Crystal  Space group  Case  Method  Result  observed
Ru<sub>2</sub>LaAsP  I4mm  -  r²SCAN  formation enthalpy -1.01 eV atom⁻¹  -
AgNi<sub>5</sub>Sc<sub>6</sub>  Cmmm  -  r²SCAN  reflectance dip wavelength 550 nm; R at the reflectance dip 34 %  -
Sc<sub>6</sub>As<sub>2</sub>SeS<sub>3</sub>  C2/m  -  r²SCAN  ε<sub>2</sub> at 3 eV excluding the intraband (Drude) term 5.4; ε<sub>2</sub> at 5 eV excluding the intraband (Drude) term 7.3  -
LiCrVP<sub>4</sub>O<sub>14</sub>  P1  -  r²SCAN+U  m*<sub>h</sub>,a 2.6 m0; effective mass of holes in a direction inclined at 21° to [01−1] 28 m0  -
Zr<sub>5</sub>Sb  C2/m  -  r²SCAN  ε<sub>2</sub> at 0.5 eV excluding the intraband (Drude) term 78; ε<sub>2</sub> at 0.75 eV excluding the intraband (Drude) term 59; ε<sub>2</sub> at 1 eV excluding the intraband (Drude) term 49; ε<sub>2</sub> at 1.25 eV excluding the intraband (Drude) term 37; ε<sub>2</sub> at 1.5 eV excluding the intraband (Drude) term 30; ε<sub>2</sub> at 2 eV excluding the intraband (Drude) term 20  -
MnHP<sub>2</sub>O<sub>7</sub>  P2<sub>1</sub>/c  -  r²SCAN+U  elastic tensor component C<sub>44</sub> 43.3 GPa; elastic tensor component C<sub>55</sub> 32.7 GPa; elastic tensor component C<sub>66</sub> 37.5 GPa; elastic tensor component C<sub>15</sub> -4.2 GPa; elastic tensor component C<sub>25</sub> 3.4 GPa; elastic tensor component C<sub>35</sub> -1.5 GPa  -
K2NaScBr6  P21/c  -  HSE  computed minimum vertical gap between the valence and conduction bands 4.78 eV; computed band gap including spin-orbit coupling 4.61 eV; computed minimum direct band gap with spin-orbit coupling 4.61 eV  -
Al<sub>2</sub>AuZr<sub>2</sub>  P4/mbm  -  r²SCAN  ω<sub>p</sub> 2.47 eV; root-mean-square Fermi velocity 4.09 ×10⁵ m/s; ρ·λ 33.6 ×10⁻¹⁶ Ω m²; ħω_p,min 1.66 eV; maximum plasma energy ħω_p 3.59 eV; product of bulk resistivity and mean free path (ρ<sub>0λ</sub>) along the optimal axis 16.0 ×10⁻¹⁶ Ω m²  -
Dy1 Os2 Si2  I4/mmm, tetragonal  -  r²SCAN  elastic tensor component C<sub>11</sub> 302 GPa; elastic tensor component C<sub>12</sub> 109 GPa; elastic tensor component C<sub>13</sub> 133 GPa; elastic tensor component C<sub>33</sub> 268 GPa; elastic tensor component C<sub>44</sub> 90.9 GPa; elastic tensor component C<sub>66</sub> 120 GPa  -
Al<sub>2</sub>MnPo<sub>4</sub>  I-42m  -  r²SCAN+rVV10  in-plane electron effective mass m*<sub>ab</sub> 0.11 m0; electron effective mass along c 0.17 m0  -
InTaIr<sub>2</sub>  P4/mmm  193Ir Mössbauer effect  r²SCAN  δ(Ir) relative to metallic Ir 0.22 mm/s  -
IrNi<sub>7</sub>Fe<sub>4</sub>  P-1  -  r²SCAN  PDOS(E<sub>F</sub>) of iron 3d orbitals per eV per atom of Fe 0.66; PDOS(E<sub>F</sub>) of nickel 3d orbitals per eV per atom of Ni 0.68; PDOS(E<sub>F</sub>) of iridium 5d orbitals per eV per atom of Ir 0.59  -
SnIn<sub>5</sub>Sc<sub>6</sub>  Immm  -  r²SCAN  size of the spin moment per scandium atom with spin-orbit interaction included 0.42 μ_B  -
V<sub>2</sub>CoHgO<sub>7</sub>  C2  -  r²SCAN+U  hole effective mass at 2 degrees from the direction perpendicular to the ab plane 3.9 m0; b-axis hole mass m<sub>h</sub>,b 3.9 m0; effective hole mass along a direction 2° from the a axis 8.1 m0  -
LaAsSe3  Pnma  -  HSE  computed VBM–CBM gap 0.72 eV  -
Al<sub>2</sub>PdLaGe  I4mm  -  r²SCAN  ε<sub>2</sub> at 3 eV excluding the intraband (Drude) term 15; ε<sub>2</sub> at 5 eV excluding the intraband (Drude) term 8.8  -
ZnNdCsTe<sub>3</sub>  Cmcm  -  r²SCAN+rVV10  Zn–Te nearest-neighbor distance 2.64 Å; Nd–Te nearest-neighbor distance 3.13 Å; Cs–Te nearest-neighbor distance 3.80 Å  -
AlFeRh<sub>2</sub>  P4/mmm  -  r²SCAN  mean atoms-in-molecules (AIM) charge on Rh -1.37 e; mean atoms-in-molecules (AIM) charge on Fe 0.71 e; mean atoms-in-molecules (AIM) charge on Al 2.02 e  -
SrBaLi<sub>2</sub>AsP  P3m1  -  r²SCAN  energy above hull (E<sub>hull</sub>) 9 meV per atom; atomisation energy per atom 3.37 eV atom⁻¹; mass density 3.87 g/cm^3  -
Ti<sub>2</sub>Na<sub>5</sub>S<sub>6</sub>  C2/c  -  r²SCAN  onset of opposite-spin states below the top of the valence band 1.42 eV; energy separation between the spin-up and spin-down conduction band minima 0.21 eV  -
inverse Heusler RuFe<sub>2</sub>Si  -  -  r²SCAN  lightness (L*) 83; CIELAB a* (+ red, − green) -4; yellowness (b*) 12; chroma C* 13  -
ZnCa<sub>5</sub>  P4/mmm  -  r²SCAN  electronic density of states at the Fermi level N(E<sub>F</sub>) 1.14 per eV per atom  -
ZrBi<sub>2</sub>SrO<sub>6</sub>  R3  -  r²SCAN  formation enthalpy -2.35 eV atom⁻¹  -
GdCeH<sub>2</sub>Br<sub>4</sub>  P-6m2  -  r²SCAN+rVV10  electron occupation of the 5d subshell per cerium atom 1.8; electron occupation of the 4f subshell per cerium atom 1.2; centre of gravity of the occupied Ce 4f states with respect to the top of the valence band -0.39 eV; electron occupation of the 5d subshell per gadolinium atom 1.8; electron occupation of the 4f subshell per gadolinium atom 7.1; centre of gravity of the occupied Gd 4f states with respect to the top of the valence band -5.73 eV  -
Ga<sub>3</sub>Co<sub>4</sub>Hf  P4/mmm  -  r²SCAN  volume 12.7 Å³/atom  -
NaH<sub>2</sub>As<sub>3</sub>O<sub>9</sub>  P-1  -  r²SCAN  volume 11.6 Å³/atom  volume = 11.56 Å³/atom (diffraction)
CuPbAs<sub>2</sub>O<sub>7</sub>  P2<sub>1</sub>/c  -  HSE  computed minimum vertical gap between the valence and conduction bands 3.94 eV; computed band gap including spin-orbit coupling 3.89 eV  -
Li3CmSe3  R-3  -  r²SCAN  net magnetic moment 0.00 μB per formula unit  -
Cr1 Na1 O4 Tl1  P2_1/m, monoclinic  -  r²SCAN shifted to the HSE06 gap  static refractive index n(0) 2.02; high-frequency dielectric constant ε<sub>∞</sub> 4.08; refractive index at 589 nm 2.11; long-wavelength refractive-index anisotropy 0.068; double refraction for 589 nm light 0.083; constringence 16  -
Zn<sub>15</sub>Fe  P-6m2  -  r²SCAN  total magnetic moment per atom 0.00 μ_B/atom  -
BSCCO-2212 (Cu<sub>2</sub>Bi<sub>2</sub>CaSr<sub>2</sub>O<sub>8</sub>)  Ccc2  -  r²SCAN+U+rVV10  largest local spin moment inside an integration sphere 0.56 μ_B; average spin splitting within 1 eV below the valence band maximum 0.001 eV; mean spin-splitting energy over the first 1 eV of the unoccupied bands 0.002 eV; ΔE (lowest non-altermagnetic order minus lowest altermagnetic order) 0.0 meV per magnetic atom  -
Ba<sub>4</sub>Mn<sub>3</sub>O<sub>10</sub>B  Amm2  -  r²SCAN+U  electron occupation of the 2p subshell per oxygen atom 5.2; centre of gravity of the occupied O 2p states with respect to the top of the valence band -2.44 eV  -